When CuNbO3F (space group P-1) is calculated with DFT-r2SCAN, the particle elongation (Gibbs–Wulff construction) is 1.43, the Wulff shape flatness is 1.233, the proportion of the equilibrium particle surface occupied by the dominant facet type is 31 %, the area-weighted mean surface energy from the Wulff construction is 0.70 J m-2, the nanoparticle formation energy (size 5 nm) is -2.220 eV per atom and the sphericity of the Wulff shape is 0.87. When the (112) face of TmAuAl2 (space group Cmcm) is calculated with DFT-r2SCAN, the work function Φ is 4.12 eV. When Dy2RuSi2 (space group C2/m) is calculated with DFT-r2SCAN, the atomic volume is 19.6 Å³ per atom. When the (100) face of Cu6Al5 (space group Cmmm) is calculated with DFT-r2SCAN, the surface energy per unit area is 1.16 J m-2. We ran PBEsol+U+V (U and V by linear response) on MnFe3O5 (space group Cmcm) (element: Mn) and found that its maximum local magnetic moment (PBEsol+U+V) is 4.16 μB. We ran DFT-r2SCAN on the (01-11) face of Nb5Sn (space group P-3m1) and found that its work function Φ is 3.77 eV. When the (110) surface of LaIrO4 (space group P21/c) is calculated with DFT-r2SCAN, the surface energy per unit area is 1.13 J m-2. We ran DFT-r2SCAN on ScZr2C2N (space group P-3m1) (NM calculation) and found that its heat of formation is -1.25 eV per atom. When ZnIn2GeN4 (space group I-42m) is calculated with DFT-HSE06, the electron Fermi-surface complexity factor calculated with the HSE06 hybrid functional is 0.9, the smallest principal electron effective mass (HSE06) is 0.14 m0, the HSE06 conduction-band effective mass in the heavy-mass direction is 0.15 m0, the HSE06 minimum direct CB1–CB2 splitting near the CBM is 2.78 eV, the assured electron complexity factor (HSE06) is 0.9 and the assured HSE06 electron DOS effective mass is 0.14 m0. When the (103) face of ZnBeO2 (space group I-42d) is calculated with DFT-r2SCAN, the surface energy per unit area is 1.60 J m-2. We ran DFT-r2SCAN on La3Pt2Cu (space group Pnma) and found that its mass per unit volume is 9.37 g/cm³, its energy relative to competing phases is 30 meV atom⁻¹, its cohesion energy is 5.40 eV per atom and its N(EF) is 0.87 per eV per atom. When the (02-21) surface of CuSn15Te16 (space group R3m) is calculated with r2SCAN+rVV10, the surface energy per unit area is 0.35 J m-2. When the (111) face of VZnAl2 (space group P4/mmm) is calculated with DFT-r2SCAN, the work function Φ is 4.55 eV. We ran DFT-HSE06 on Ca2BiScO6 (space group P21/c) and found that its calculated band gap is 3.71 eV. We ran DFT-r2SCAN on the (10-10) face of MgZn2-type ZrOs2 and found that its surface energy per unit area is 2.93 J m-2. When TiRu4Al3 (space group Im-3m) is calculated with DFT-r2SCAN, the mass per unit volume is 8.18 g/cm³, the energy relative to competing phases is 5 meV atom⁻¹, the cohesion energy is 5.86 eV per atom and the N(EF) is 0.66 per eV per atom. When Lu4BiP3 (space group I4/mmm) is calculated with r2SCAN+rVV10, the bulk modulus is 85 GPa. When YCoSi (space group P4/nmm) is calculated with DFT-r2SCAN, the maximum on-site magnetic moment is 0.93 μB, the volume magnetization μ0M is 0.00 T, the Fermi-level spin polarization magnitude is 0.00 % and the magnetic energy difference ΔE = E_other − EFM (lowest-energy other order) is -17 meV per magnetic atom. We ran a hydrogen-like model (on r2SCAN's band mass) on Na_{i} in AlSiCN (space group P3m1) (remark: a hydrogen-like estimate) and found that its donor depth below Ec is 0.07 eV and its depth of the deepest CTL from the closest band edge is 0.07 eV. We ran r2SCAN+U on Bi16MgNi7O48 (space group C2/m) and found that its G-modulus is 67 GPa and its E is 174 GPa. When Sr3Nb2O8 (space group R-3m) is calculated with DFT-r2SCAN, the heat of formation is -3.14 eV per atom. When Hg15Cd16RuO16Se16 (space group P1) is calculated with DFT-r2SCAN, the mass per unit volume is 7.79 g/cm³, the energy relative to competing phases is 151 meV atom⁻¹, the cohesion energy is 2.43 eV per atom and the N(EF) is 0.05 per eV per atom. When the (321) face of Ca4As2Te (space group I-42d) is calculated with r2SCAN+rVV10, the surface energy per unit area is 0.83 J m-2. We ran HSE06, as a correction to r2SCAN+rVV10 on the (010) face of Sb(BF4)F4 (space group Cmcm) and found that its IP_HSE06 is 12.11 eV and its EA (HSE06) is 5.08 eV. When Bi2Sn3Te6 (space group R-3m) is calculated with DFT-r2SCAN, the heat of formation is -0.27 eV per atom. We ran DFT-r2SCAN on GdMoC2 (space group Pnma) and found that its atomic volume is 13.3 Å³ per atom. We ran r2SCAN+rVV10 on the (100) face of Ga2Ge2O7 (space group P21/c) and found that its electron affinity (semilocal DFT) is 5.67 eV and its semi-local DFT ionization potential (IP) is 8.96 eV. When AgCuIn2Sn2S8 (space group C2221) is calculated with DFT-HSE06, the calculated Eg (direct) is 1.93 eV and the calculated band gap in the presence of spin-orbit coupling is 1.77 eV. We ran DFT-r2SCAN on the (112) face of DyFe2SiC (space group Cmcm) and found that its surface energy per unit area is 1.79 J m-2. When Nd2Zr2O7 (space group Fd-3m) is calculated with r2SCAN+rVV10, the bulk modulus is 179 GPa. Measurements on Nd2Zr2O7 (Fd-3m) find a bulk modulus of 145 GPa (powder, high-pressure X-ray diffraction). When the (310) face of Zr4PtGa (space group I422) is calculated with DFT-r2SCAN, the work function Φ is 3.81 eV. We ran r2SCAN+rVV10 on LiScSeS (space group P3m1) and found that its mass per unit volume is 3.26 g/cm³, its energy relative to competing phases is 43 meV atom⁻¹ and its cohesion energy is 4.80 eV per atom.